Simulation summary

PBE gives ZrTiGe2 (space group R-3m) (+1.6% uniaxial strain along [0001], other dimensions held) a calculated bandgap of 0.0 eV.
MACE-MPA-0 (machine-learned potential) gives ordered NiGe0.5Si0.5 (space group Pmc21) (+1.2% biaxial strain in the (001) plane) an E(ε) − E(0) of 2.060 meV/atom and a mean biaxial stress (tension positive) of 2.113 GPa.
PBE predicts that O6 Si2 Zr1 (space group C222) (+1.2% biaxial strain in the (001) plane) has an average electron effective mass of 0.65 m_0.
PET-OMAD-S (machine-learned potential) gives As2 Ga3 Sb1 (space group Cm) a cell volume per atom of 25 Å³/atom.
r2SCAN gives ordered Si0.5Sn0.5 (space group Cm) a shortest Sn–neighbor distance in the first coordination shell of 2.597 Å and a maximum distance from Sn to its first-shell neighbors of 2.822 Å.
PBE gives Al3 B1 In2 N6 (space group P3m1) (on the lattice of Ga2Al3BN6) a hole effective mass (harmonic mean over directions) of 0.941 m_0.
SevenNet-0 (machine-learned potential) gives HfZrTi2O8 (space group Cmm2) a cell volume per atom of 12 Å³/atom.
PBEsol predicts that As4 Sb1 Ta1 Zn2 (space group Pmm2) has a frequency of the lowest Γ-point optical mode (negative values denote imaginary frequencies) of 16.18 1/cm.
rigid-ion Morse (force field) gives O4 Si1 Zr1 (space group Cmmm) (at 3 GPa) a frequency of the lowest Γ-point optical mode (negative values denote imaginary frequencies) of -257.2 1/cm.
PBEsol gives In1 N2 Y1 (space group R-3m) a hole effective mass (harmonic mean over directions) of 0.432 m_0.
PBE predicts that Eu1 Ge1 N2 (space group P3m1) (on the lattice of EuSnN2) has a mean Fermi speed of 0.838 10⁵ m/s and a largest local magnetic moment (spin contribution) of 6.369 Bohr magnetons.
MACE-MPA-0 (machine-learned potential) predicts that MnAuNiGe (space group F-43m) has an elastic stiffness coefficient c11 of 106.5 GPa, an elastic stiffness coefficient c12 of 137.6 GPa and an elastic stiffness coefficient c44 of 20.02 GPa.
PBE gives C4 Nb1 Si3 (space group P3m1) a density of 4.082 g/cm3, a ⟨d_NN⟩ of 1.928 Å, a lattice constant a of 3.148 Å, a cell length c of 10.67 Å and a mean bond length between the Nb site and its 4 nearest neighbours of 2.079 Å.
PBE gives F3 Lu1 (space group P-3m1) (-1.2% biaxial strain in the (0001) plane) an ε(0) of 10. In the lab, unstrained F3 Lu1 (Pnma) shows a static permittivity of 9.093 (along a, 295 K, polarized infrared reflectance).
r2SCAN gives Cr1 P1 Ti1 (space group P-62m) a density of states within about 0.2 eV of the Fermi energy of 0.499 states/eV per atom.
PBE gives Ag1 Au4 Sn1 (space group P-6m2) a calculated bandgap of 0.0 eV.